Calculations on CdCl2-type Br2Cd (space group R-3m) with r2SCAN+D4 yield a minimum splitting between the top two valence bands near the VBM of 0.00 eV, a minimum eigenvalue of the hole effective-mass tensor of 1.01 mₑ, a maximum eigenvalue of the hole effective-mass tensor of 1.99 mₑ, an energy separation between the highest and second-highest valence bands at the VBM k-point of 0.75 eV and a mean in-plane effective mass of electrons m_e* of 0.30 mₑ. Calculations on orthorhombic CaO4Sc2 (space group Pnma) with r2SCAN meta-GGA yield an electron density-of-states effective mass of 1.13 mₑ, a lightest principal electron mass of 0.65 mₑ, a heaviest principal electron mass of 1.97 mₑ, a splitting between the lowest and next conduction bands at the conduction band minimum of 0.51 eV, a hole density-of-states effective mass of 2.79 mₑ and a minimum eigenvalue of the hole effective-mass tensor of 1.44 mₑ. Calculations on monoclinic BNa3O3 (space group P2_1/c) with r2SCAN meta-GGA yield an atomic volume of 11.8 Å^3/atom. When it is measured, the volume is 12.18 Å³/atom (diffraction). With a calculation of effective masses (r2SCAN on HSE06's structure, without spin-orbit coupling), we obtain for hexagonal AcN3Zn3 (space group P6_3/m) a minimum eigenvalue of the hole effective-mass tensor of 0.15 mₑ, a maximum eigenvalue of the hole effective-mass tensor of 1.23 mₑ, an energy separation between the highest and second-highest valence bands at the VBM k-point of 1.12 eV, a minimum CB to CB+1 separation ΔE_min around the CBM of 0.88 eV, a minimum splitting between the top two valence bands near the VBM of 0.90 eV and a mean m* of the heavier charge carrier (r²SCAN) of 0.37 mₑ. With isotropic Eliashberg theory in PBEsol, we obtain for tetragonal Sn2Tc (space group I4/m) an isotropic Eliashberg T_c of 0.0 K. With r2SCAN meta-GGA, we obtain for monoclinic Al2CaO6Si (space group P2_1/c) a total magnetic moment per atom of 0.00 μB per atom. Calculations on GeAsSe (space group Pnna) with r2SCAN meta-GGA yield an electronic part of the relative permittivity (ε_el) of 7.89, a lowest optical phonon frequency ω_opt(Γ) of 19 cm^-1 and a highest phonon frequency at Γ with the non-analytical term correction of 322 cm^-1. Calculations on tetragonal Cs2NaS4Sb (space group I-42m) with r2SCAN+rVV10 yield a highest piezoelectric coupling k² for thickness-longitudinal vibration of 8.4 %, a highest longitudinal piezoelectric stress constant of 0.36 C/m2, a max. clamped-film piezoelectric constant e31,f of 0.60 C/m2, a (e31,f²/ε)_max of 5.1 GPa and a hydrostatic piezoelectric charge coefficient of 0.0 pC/N. With r2SCAN meta-GGA, we obtain for tetragonal LiP2Rh2 (space group I4/mmm) a solar absorption efficiency of a flat surface of 48 %, a negative of the ratio of the real to the imaginary part of the permittivity at 633 nm of 0.00 and a R(633 nm) of 45 %. Calculations on SrAl2O4 (space group P63) with G0W0@r2SCAN yield a lowest direct QP gap from one-shot GW starting from r2SCAN of 7.19 eV and a minimum direct gap minus fundamental gap from G0W0 on top of r2SCAN of 0.00 eV. Experiment gives SrAl2O4 (P21) an optical gap of 6.5 eV (onset of fundamental absorption in VUV spectra). With r2SCAN+rVV10, we obtain for Tl2ICl (space group P4/mmm) a calculated min. direct gap of 2.21 eV. Calculations on triclinic C5O15Pb4Sn (space group P1) with r2SCAN meta-GGA yield a total magnetic moment per atom of 0.00 μB per atom. With r2SCAN+rVV10, we obtain for cubic BaPbPd (space group P2_13) a total magnetic moment per atom of 0.00 μB per atom. Calculations on monoclinic KS4SiY (space group P2_1) with r2SCAN+rVV10 yield a crystallographic density D_x of 2.79 g/cc, a decomposition energy (negative if stable) of -40 meV per atom and an atomisation energy per atom of 4.86 eV atom⁻¹. With r2SCAN meta-GGA, we obtain for Sm3NbO7 (space group Ama2) a highest piezoelectric coupling k² for thickness-longitudinal vibration of 27.0 %, a highest longitudinal piezoelectric charge constant of 36.0 pC/N, a highest longitudinal piezoelectric stress constant of 4.19 C/m2, a max. clamped-film piezoelectric constant e31,f of 2.19 C/m2, a maximum longitudinal piezoelectric voltage coefficient of 75.7 mV m/N and a (e31,f²/ε)_max of 11.7 GPa. Calculations on orthorhombic Li4LuNaO8Si2 (space group Pbcm) with r2SCAN, at 300 K with vibrations yield a r2SCAN volume at room temperature including vibrational effects of 10.57 Å^3/atom.